DFT-HSE06 run on Cu2HfSe3 (C2/m), (110) facet, film thickness 11.2 Å finished: specific surface energy = 0.47 J/m^2
DFT (LDA) run on BaMg5Pt2 (Immm), (010) facet, film thickness 4.1 Å finished: E_vac − E_F = 3.28 eV
r²SCAN+D3(BJ)-ATM run on barium indate (Ima2), silicon dopant on an indium site (6-fold site), 1/8 substitution finished: calculated largest spacing between adjacent energy levels near the Fermi level = 0.995 eV, calculated HOMO-LUMO energy gap ΔE_HL = 0.000 eV; vs measured: Ba2In2O5 (Ima2): optical gap 2.94 eV (at an unstated temperature, by diffuse reflectance spectroscopy, on a polycrystal)
BEEF-vdW run on ScNb2Si2 (P4/mbm), (100) facet, film thickness 13.7 Å (remark: doubtful: it includes the strain energy of another functional's geometry) finished: specific surface energy = 2.64 J/m^2